| Formula | Symmetry | System | Functional | Remark | Result | measured |
|---|---|---|---|---|---|---|
| B3NP2 | P3m1 | - | GFN1-xTB (tight binding) | - | CBM effective mass 0.49 mₑ | - |
| elpasolite Cs2NaLuCl6 | - | - | DFT-PBEsol | - | atomic volume 29 Å³ per atom | - |
| Y2Re4SiGeC2 | Amm2 | -3.6% biaxial strain in the (001) plane, other dimensions held | DFT-PBEsol | doubtful: the average over energy may be far from the value at the Fermi level itself, and can even change the other way | DOS near EF (about ±0.2 eV) 0.467 states/eV per atom | - |
| Ti5CN4 | I4/m | - | SCAN | - | DOS near EF (about ±0.2 eV) 0.374 states/eV per atom | - |
| KAlTe2 | P3m1 | - | DFT (LDA) | - | calculated electronic band gap 0.0 eV | - |
| GeZnSSe | P-6m2 | - | rev-vdW-DF2 | - | CBM effective mass 0.18 mₑ | - |
| Mn2SnMoO7 | Cm | +2% biaxial strain in the (001) plane | DFT (LDA) | doubtful | directionally averaged hole effective mass (harmonic mean) 2.398 mₑ | - |
| Gd3CSb | Pm-3m | +6.75% shear strain between [110] and [001] | DFT-PBE | doubtful | DOS near EF (about ±0.2 eV) 0.891 states/eV per atom; near-EF spin polarization -26.80 % | - |
| Mn2Au | Cmcm | - | DFT (r2SCAN) | - | DOS near EF (about ±0.4 eV) 0.613 states/eV per atom; maximum site-projected spin moment 3.700 μB | Mn2Au (tetragonal I4/mmm): ordered moment = 4 μB (for Mn, neutron powder diffraction) |
| HfTaTi2Si4 | Pmmm | at 3 GPa | DFT-PBEsol | - | calculated electronic band gap 0.0 eV | - |
| 9R metallic lithium | - | - | PET-MAD-S 1.6 (machine-learned potential) | - | VRH shear modulus G 6.39 GPa; E_VRH 16.54 GPa; c11 23.83 GPa; c12 13.19 GPa; c13 3.91 GPa; c33 31.26 GPa | Li (bcc, Im-3m): Young's modulus = 11.5 GPa; Li (phase not stated): shear modulus = 4.2 GPa (83 K, low reliability) |
| GeSSe | P3m1 | - | PBE+D3(BJ) | - | VRH shear modulus G 22.70 GPa; E_VRH 57.12 GPa; c11 129.3 GPa; c12 42.96 GPa; c13 14.96 GPa; c33 34.04 GPa | - |
| ordered Ca0.5Sr0.5ZrO3 | P4/mmm | - | DFT-PBEsol | without LO-TO splitting | highest phonon wavenumber at q = 0 (without LO–TO splitting) 802 cm^-1 | - |
| Li2TiWF12 | R-3m | -1.5% biaxial strain in the (0001) plane | PET-MAD-S 1.6+D3(BJ) (machine-learned potential) | - | total energy per atom referenced to zero strain 1.167 meV/atom; mean biaxial stress (tension positive) -0.835 GPa | - |
| Ir3Co7 | P3m1 | at 10 GPa | r2SCAN+rVV10 | - | net spin moment 1.3 Bohr magnetons per atom | - |
| ordered Mg0.5Zn0.5H2O2 | P2/m | -1.2% biaxial strain in the (100) plane | PBE+D3(BJ) | - | total energy per atom referenced to zero strain 1.775 meV/atom; mean biaxial stress (tension positive) -2.564 GPa | - |
| ordered In0.5Al0.5P0.5Sb0.5 | P3m1 | +2.25% biaxial strain in the (11-20) plane | PET-OMAD-S (machine-learned potential) | without LO-TO splitting | highest phonon wavenumber at q = 0 (without LO–TO splitting) 378 cm^-1 | - |
| Pt2Pd3Ge2Si3 | P3m1 | - | DFT-PBEsol | - | E_form -0.2 eV per atom | - |
| Pb2HfSnO6 | Pmm2 | +0.8% uniaxial strain along [100] | GLLB-SC | - | calculated electronic band gap 4.3 eV | - |
| ordered Cd0.75Mg0.25S0.75Se0.25 | P3m1 | - | DFT-PBE | - | E_form -0.8 eV per atom | - |
| ScH2F | P4/mmm | - | DFT-PBE | - | directionally averaged hole effective mass (harmonic mean) 0.669 mₑ; VRH shear modulus G 26.79 GPa; E_VRH 69.19 GPa; c11 114.6 GPa; c12 4.23 GPa | - |
| ordered Sn0.5Ge0.5Si2N4 | Pm | -3% uniaxial strain along [001] | DFT-PBEsol | - | calculated electronic band gap 2.7 eV | - |
| Pb3HfZr2O9 | P3m1 | +1.5% biaxial strain in the (0001) plane | DFT-PBEsol | - | static relative permittivity 50 | - |
| CoNi6Cu | P4/mmm | - | DFT-PBEsol | - | DOS near EF (about ±0.2 eV) 1.171 states/eV per atom; near-EF spin polarization -71.81 %; maximum site-projected spin moment 1.828 μB | - |
| ordered BaTe0.75Se0.25 | Pm-3m | - | DFT-PBEsol | - | E_form -1.8 eV per atom | - |
| Sc2V2GeSi | P4mm | -2% uniaxial strain along [100] | DFT (LDA) | - | net spin moment 0.0 Bohr magnetons per atom | - |
| MoSn2Se6 | C2/m | - | DFT (LDA) | - | net spin moment 0.0 Bohr magnetons per atom | - |
| ScBa2BiO6 | P4/mmm | - | PBE0 | doubtful: the step to a band edge, which was taken from another method's bands, may not hold here | calculated min. direct gap 1.003 eV | - |
| AlB2N3 | Cm | +2.4% biaxial strain in the (001) plane, other dimensions held | HSE06@PBE | - | calculated electronic band gap 4.2 eV | - |
| SnHf2N4 | Imma | - | GLLB-SC | - | directionally averaged hole effective mass (harmonic mean) 0.700 mₑ | - |
| InGaAlP3 | Imm2 | - | DFT-PBE | - | directionally averaged hole effective mass (harmonic mean) 0.243 mₑ | - |
| TaW4Mo3 | Cmmm | - | EAM (force field) | - | atomic volume 16 Å³ per atom | - |